{"formula": "monoclinic Fe3Ru5", "sg": "P2/m", "xc": "DFT-HSE06", "computed bandgap energy [eV]": 0.00}
{"formula": "tetragonal TiAl2", "sg": "I41/amd", "case": "under biaxial strain of -1.5% in the (001) plane", "experiment": "unstrained TiAl2 (Cmmm): volume 16.09 Å³/atom (diffraction)", "xc": "EAM (force field)", "volume [Å^3/atom]": 16.4}
{"formula": "monoclinic Mo5CrN6", "sg": "C2/m", "xc": "DFT-HSE06", "volume [Å^3/atom]": 9.7}
{"formula": "CrO", "sg": "P42/mmc", "case": "on the lattice of CuO", "xc": "DFT-r2SCAN", "magnetic moment per atom [μ_B/atom]": 1.68}
{"formula": "triclinic C16H16N2O4", "sg": "P-1", "xc": "r2SCAN+D3(BJ)", "remark": "doubtful", "electron effective mass m* [m0]": 4.22}
{"formula": "rhombohedral CaZnPH", "sg": "R-3m", "xc": "DFT-PBEsol", "electron effective mass m* [m0]": 0.42}
{"formula": "orthorhombic Fe5Ni6Al", "sg": "Immm", "case": "ε_[001] = -0.75%, uniaxial", "xc": "DFT-PBEsol", "electronic density of states near the Fermi level (within about 0.4 eV) [states/eV per atom]": 0.795, "spin polarization P close to the Fermi level [%]": -32.17, "largest local magnetic moment (spin contribution) [μ_B]": 2.659, "strain energy per atom [meV/atom]": 0.256, "uniaxial stress (+ tensile, − compressive) [GPa]": -0.937}
{"formula": "rhombohedral HgSbP", "sg": "R3m", "xc": "SevenNet-0 (machine-learned potential)", "remark": "doubtful: it relaxed to a cell whose proportions differ from the given one's by over 8%", "lowest zone-center optical phonon frequency (negative if imaginary) [1/cm]": 16.23}
{"formula": "orthorhombic La5P4S", "sg": "Immm", "xc": "DFT-PBEsol", "a-axis lattice constant [Å]": 4.209, "lattice parameter b [Å]": 5.942, "lattice parameter c [Å]": 21.02, "crystal density [g/cm^3]": 5.373, "mean nearest-neighbour distance [Å]": 2.950}
{"formula": "orthorhombic NiCu3O6", "sg": "Cmmm", "xc": "r2SCAN+rVV10", "formation energy [eV/atom]": -0.69}
{"formula": "hexagonal ScTiPt", "sg": "P-62m", "xc": "optB86b-vdW", "remark": "doubtful: it includes the strain energy of another functional's geometry", "formation energy [eV/atom]": -0.86}
{"formula": "monoclinic S", "sg": "P21/c", "case": "under an applied pressure of 2 GPa", "xc": "AK13", "hole eff. mass (directional harmonic avg.) [m0]": 1.875}